compound & space group & case & functional & result & lab value \\
\hline
ZrCdKF7 & Cmcm, orthorhombic & - & r2SCAN & formation enthalpy -3.42 eV per atom & - \\
Te–Ge defect in Si (thickness 15 µm, doping 5e14 cm⁻³) & - & - & VASP (PBE, one k-point) & log10 of the dark current density -16.4 A/cm² & - \\
CrB-type PtHf & - & - & PBE & formation enthalpy -1.12 eV per atom & formation enthalpy = -226 kJ/mol, or -1.171 eV/atom (experimental value quoted from Gachon et al.) \\
MgO: MgO with 2 B, 1 C and 2 O added, and 2 Mg removed, structure 004ffe & - & - & our DFT code (PBEsol) & ΔE vs. initial structure -0.30 eV & - \\
Na4KCl5 & R-3m, rhombohedral & - & r2SCAN & self-trapped hole (STH) level above E_v 3.02 eV; self-trapping energy E_ST of a hole 1.03 eV & - \\
Sr4LiB3N6 & Im-3m, cubic & neutral nitrogen monovacancy & r2SCAN & net magnetic moment of the vacancy supercell relative to the pristine supercell 0.00 Bohr magnetons & - \\
TbZrNi2Sb2 & P-4m2 & (001) surface & RPBE & DFT-RPBE energy of side-by-side CH4 dissociation products -0.61 eV & - \\
BN: monolayer hexagonal BN with 2 C and 2 O added, structure 01e4f2 & - & - & r2SCAN & ΔE vs. initial structure -0.95 eV & - \\
MoBi2O6 & Fmm2, orthorhombic & - & r²SCAN+U & net magnetic moment μ 0.00 μ_B/atom & - \\
SnLi2S3 & Imm2, orthorhombic & - & the study of doping limits (r²SCAN+rVV10, against HSE06's band edges) & Fermi-level limit for hole doping, measured upward from the top of the valence band 0.61 eV; upper limit of the Fermi level under n-type doping, measured down from the CBM -0.20 eV; min(n-type doping limit below CBM, p-type doping limit above VBM) -0.20 eV & - \\
MgCa2Ge2 & P4/mbm, tetragonal & - & r2SCAN & formation enthalpy -0.61 eV per atom & - \\
tetragonal BiOCl & P4/nmm & - & HSE06+D3 & computed energy gap 3.61 eV & band gap = 3.44 eV (tetragonal, powder, UV-vis diffuse reflectance) \\
ZrSeS & C2/m, monoclinic & - & r²SCAN+rVV10 & density 3.74 g cm⁻³; cohesive energy 5.53 eV per atom & - \\
Zn2Pb5F14 & P-1, triclinic & - & r2SCAN & density 7.56 g cm⁻³; cohesive energy 3.94 eV per atom & - \\
zinc-doped AlSb with a dopant concentration of 10^20 cm⁻³, grown at 900 °C and anion share 0.67 & - & - & our DFT code (r²SCAN) & log10 of the p-type carrier density in 1/cm³ 20.00; acceptor ionization energy 0.0334 eV; chemical potential excess over saturation -0.391 eV & - \\
ThCr2Si2-type Ir2NdSi2(001) slab & - & - & RPBE & DFT-RPBE adsorption energy E_ads of N -0.98 eV & - \\
Al4La3BaGe2(001) slab & Amm2, orthorhombic & - & RPBE & DFT-RPBE adsorption energy E_ads of N -0.33 eV & - \\
Sr3Br5Cl & P4/nmm, tetragonal & - & r²SCAN+rVV10 & net magnetic moment μ 0.00 μ_B/atom & - \\
ThTe(211) slab & Pm-3m, cubic & - & r2SCAN & E_vac − E_F 2.86 eV & - \\
TiAu2PdO6 & P-1, triclinic & - & HSE06 & computed energy gap 1.45 eV & - \\
SrPdGa & Pnma & - & r2SCAN & net magnetic moment μ 0.00 μ_B/atom & - \\
CdK2F4 & Pbam, orthorhombic & - & r2SCAN & volume per atom 17.2 Å3/atom & - \\
CH3/Br-modified Si(111) (θ_CH3 = 2/3, θ_Br = 1/3) & - & - & HSE06 & ionization energy 4.98 eV; electron affinity (E_vac − E_C) 3.85 eV & - \\
RhTh2 & I4/mcm, tetragonal & - & r2SCAN & net magnetic moment μ 0.00 μ_B/atom & - \\
ZrAsTe & Immm, orthorhombic & - & r²SCAN+rVV10 & density 7.13 g cm⁻³; energy relative to competing phases -9 meV atom⁻¹; cohesive energy 4.86 eV per atom; DOS at the Fermi level 0.09 per eV per atom & - \\
Bi2S3O12 & R-3, rhombohedral & - & r2SCAN & self-trapping energy E_ST of a hole 0.97 eV; self-trapped hole (STH) level above E_v 2.71 eV & - \\
Hg3PbLi2Cl12 & C2/m, monoclinic & - & HSE06+D3 & net magnetic moment μ 0.00 μ_B/atom & - \\
Cu2AgCsS2 & C2/m, monoclinic & - & HSE06 & computed min. direct gap 3.01 eV & - \\
{Ca6Tb6}[Al4Zr4](Al10Si2)O48:Ce phosphor & - & - & ΔSCF with PBEsol & luminescence energy 2.645 eV & - \\
PrP5 & P21/m & - & r2SCAN & volume per atom 21.9 Å3/atom & - \\
ScTlTe2 & R-3m, rhombohedral & start: r²SCAN & GW (G₀W₀@r²SCAN) & computed energy gap 0.92 eV & - \\
TaHf & Pm-3m, cubic & - & PBE & formation enthalpy 0.20 eV per atom & - \\